Computed values

ScInN₂ (R3̄m, #166) by MS2 => calculated lowest direct band-gap energy E_dir 2.815 eV
MgAg (R-3m) by LAK (remark: doubtful: it includes the strain energy of another functional's geometry) => formation enthalpy 0.01 eV per atom [expt.: MgAg (Pm-3m): formation enthalpy -36.9 kJ/mol (at 273 K, by solution calorimetry)]